Calculated properties

r²SCAN+rVV10 gives an ultrathin sheet of MnBiSbTe<sub>4</sub> (+1.2% equibiaxial in-plane strain) a magnetic moment of 0.71 μB per atom.

vdW-DF-C09 gives MnBr2 in C2/m (at 0.5 GPa) a magnetic moment of 0.00 μB per atom.

PBE gives alpha-manganese monosulfide in No. 225 ((001) plane strained biaxially by -1.2%) (remark: not the ground state) a magnetic moment of 2.22 μB per atom.

PBEsol gives tetragonal MoWFe<sub>2</sub>Ga<sub>4</sub>Ge<sub>4</sub> in No. 121 a magnetic moment of 0.39 μB per atom.

PBE predicts that La2Co9Al16 in Immm has a magnetic moment of 0.00 μB per atom.

PBE predicts that orthorhombic Nb<sub>2</sub>RuIrO<sub>8</sub> in No. 65 (+3% [010] uniaxial strain) has a magnetic moment of 0.09 μB per atom.

PBE gives orthorhombic Fe<sub>3</sub>PtB<sub>2</sub> in No. 42 (same cell size and shape as Fe<sub>3</sub>NiB<sub>2</sub>) a magnetic moment of 0.99 μB per atom.

PBE predicts that Fe5NiSnGe in Amm2 has a magnetic moment of 1.45 μB per atom.

PBE predicts that orthorhombic Co<sub>2</sub>PtPd in No. 65 (opposite spins on successive (100) layers) has a magnetic moment of 0.00 μB per atom.

PBEsol gives Cu2HgSnO4 in I-42m, No. 121 a magnetic moment of 0.05 μB per atom.

PBE gives CuAl2-type chromium diantimonide in No. 140 (FM state) a magnetic moment of 0.69 μB per atom. Experiment gives CrSb2 (I4/mcm) a saturation moment per atom of 0.4 μB (saturation moment).

r2SCAN predicts that Ca2Cu2CrO5 in Cmmm has a magnetic moment of 0.00 μB per atom.

PBE gives an ultrathin sheet of CrNbTe<sub>4</sub> (+1% equibiaxial in-plane strain) a magnetic moment of 0.42 μB per atom.

PBE gives monoclinic Fe<sub>2</sub>CoCu in No. 10 ((001) plane strained biaxially by +1.2%) a magnetic moment of 1.70 μB per atom.

PBE predicts that LaNdH6 in R-3m (-3% uniaxial strain along [11-20], other dimensions held) has a magnetic moment of 0.39 μB per atom.

PBEsol gives Mn3Co3Ni2N2 in P-4m2 a magnetic moment of 1.04 μB per atom.

PBEsol predicts that NdC3O6H3 in R3m, No. 160 has a magnetic moment of 0.23 μB per atom.

optB88-vdW predicts that monoclinic VNbO<sub>4</sub> in No. 14 has a magnetic moment of 0.33 μB per atom.

HSE06 gives rhombohedral TiPTe<sub>3</sub> in No. 148 a magnetic moment of 0.23 μB per atom.

revPBE predicts that cubic Lu<sub>2</sub>IrNi in No. 225 (same cell size and shape as Dy<sub>2</sub>IrNi) has a magnetic moment of 0.00 μB per atom.

PBEsol predicts that trigonal MgCu<sub>3</sub>O<sub>4</sub> in No. 156 (remark: doubtful) has a magnetic moment of 0.03 μB per atom.

HSE06 predicts that TiBiFe2O6 in R3, no. 146 (under uniaxial strain of +2.4% in the [1-100] direction) (remark: not the ground state) has a magnetic moment of 0.90 μB per atom.

PBEsol predicts that cubic CuNi<sub>3</sub> in No. 221 (at 2 GPa) (remark: doubtful) has a magnetic moment of 0.36 μB per atom.

r2SCAN gives hexagonal PdRuSi in No. 189 ((0001) plane strained biaxially by +2%) a magnetic moment of 0.18 μB per atom.